crystal & space group & case & method & remark & result & observed \\
\hline
Pd$_{2}$GeSi & Pmn2$_{1}$, no. 31 & +1.5% biaxial strain in the (001) plane, other dimensions held & MACE-MPA-0 (machine-learned potential) & - & ΔE vs. the undeformed cell 5.406 meV per atom; half-trace of the in-plane stress tensor (compression negative) 3.549 GPa & - \\
L12 Ni$_{3}$Fe & - & - & PBEsol & - & Θ$_{D}$ (elastic) 519.5 K & Ni3Fe (phase not stated): Debye temperature 400 K (calorimetric, approximate value, specific heat) \\
Ni3S4 & Fd-3m & +1.5% uniaxial strain along [111] & PET-OMat-S (machine-learned potential) & - & ΔE vs. the undeformed cell 1.157 meV per atom; uniaxial stress (tension positive) 1.831 GPa & - \\
Sr$_{2}$CdTeO$_{6}$ & C2/m, no. 12 & - & PBE & doubtful: it includes the strain energy of another functional's geometry & enthalpy of formation -1.93 eV/atom & - \\
Sn2SSe3 & P-3m1 & - & LDA & - & hole conductivity effective mass (directional harmonic mean) 0.540 m_e & - \\
SnSi$_{4}$Ge$_{5}$ & Cm, no. 8 & +2.4% uniaxial strain along [001] & PBEsol & - & ΔE vs. the undeformed cell 5.723 meV per atom; uniaxial stress (tension positive) 3.403 GPa & - \\
K$_{2}$TeO$_{3}$ & P$\bar{3}$, no. 147 & -4.5% biaxial strain in the (0001) plane, other dimensions held & PBEsol & - & lowest Γ-point phonon frequency excluding acoustic modes (imaginary reported as negative) 78.51 cm^-1; mean electronic dielectric constant ε$_{∞}$ 3.088; orientationally averaged refractive index in the long-wavelength limit 1.757; double refraction (n$_{e}$ − n$_{o}$) -0.067 & - \\
Pb$_{2}$TiSnO$_{6}$ & I4/m, no. 87 & - & SevenNet-0 (machine-learned potential) & - & lowest Γ-point phonon frequency excluding acoustic modes (imaginary reported as negative) -67.26 cm^-1 & - \\
Ba2TiSnO6 & P4mm & -2% biaxial strain in the (001) plane & PBE & - & strain perpendicular to the (001) plane 2.048 % & - \\
Sb$_{4}$Te$_{2}$Se & R$\bar{3}$m, no. 166 & - & PET-MAD-S 1.6 (machine-learned potential) & doubtful: it relaxed to a cell whose proportions differ from the given one's by over 8% & enthalpy of formation -0.13 eV/atom & - \\
Sr$_{2}$SnNbO$_{6}$ & P4/mmm, no. 123 & - & SevenNet-l3i5 (machine-learned potential) & - & incompressibility 141 GPa & - \\
InPS4 & I-4 & -2% biaxial strain in the (001) plane & PBE & - & mean atomic volume 25.6 Å^3/atom & unstrained InPS4 (I-4): volume 23.87 Å³/atom (diffraction) \\
In2GaAlP4 & R3m & -2.4% uniaxial strain along [11-20] & PBE & - & hole conductivity effective mass (directional harmonic mean) 0.197 m_e; ΔE vs. the undeformed cell 4.452 meV per atom; uniaxial stress (tension positive) -2.520 GPa & - \\
Ga$_{4}$Al$_{2}$P$_{3}$As$_{3}$ & P3m1, no. 156 & +1% uniaxial strain along [11-20] & GFN1-xTB (tight binding) & - & ΔE vs. the undeformed cell 0.591 meV per atom; uniaxial stress (tension positive) 0.866 GPa & - \\
In$_{2}$GaAl$_{4}$P$_{7}$ & Imm2, no. 44 & +1% biaxial strain in the (001) plane & LDA & - & hole conductivity effective mass (directional harmonic mean) 0.361 m_e & - \\
TiSnS$_{4}$ & - & isolated sheet & r2SCAN & - & calculated band gap 0.36 eV & - \\
Co2B & I4/mcm & +3% biaxial strain in the (001) plane & LDA & - & total magnetic moment per atom 0.58 μ_B/atom & unstrained Co2B (I4/mcm): saturation moment per atom 0.507 μB (printed per 3d atom) \\
Hf$_{3}$TiAlSi$_{3}$ & Pm, no. 6 & - & LDA & - & mean density of states in a window of roughly ±0.2 eV centred on E$_{F}$ 0.407 states/eV per atom & - \\
zinc-blende AlAs & - & -2% uniaxial strain along [111] & PBE & without LO-TO splitting & highest Γ-point phonon frequency 354 cm^-1 & unstrained AlAs (zinc blende, F-43m): highest zone-centre phonon 363 cm⁻¹ (Raman) \\
CaPbTi$_{2}$O$_{6}$ & P4mm, no. 99 & at 5 GPa & PBE & - & mean atomic volume 12.0 Å^3/atom & - \\
CdHgO2 & P4/mmm & - & PBEsol & - & length of lattice vector a 3.385 Å; cell parameter along the c axis 4.772 Å; mass density 10.48 g/cm^3; average distance from each atom to its closest neighbor 2.386 Å; minimum first-shell distance around Cd 2.386 Å; longest Cd bond length in the first coordination shell 2.393 Å & - \\
Mg$_{2}$HfZrSi$_{2}$ & P$\bar{3}$m1, no. 164 & - & PBEsol & - & enthalpy of formation -0.27 eV/atom & - \\
gamma-GaSe & R3m & +1.5% biaxial strain in the (0001) plane, other dimensions held & PBE+D3(BJ) & - & average distance from each atom to its closest neighbor 2.478 Å; minimum first-shell distance around Se 2.499 Å; longest Se bond length in the first coordination shell 2.500 Å & - \\
Mo$_{3}$Mn$_{3}$IrPt & Pm, no. 6 & - & PET-OMat-S (machine-learned potential) & - & isotropic shear modulus μ (Hill approximation) 104.4 GPa; E$_{VRH}$ 273.5 GPa; Poisson's ratio (Hill) 0.309; polycrystalline P-wave velocity 5.442 km/s; isotropic aggregate V$_{S}$ 2.859 km/s; Θ$_{D}$ (elastic) 398.3 K & - \\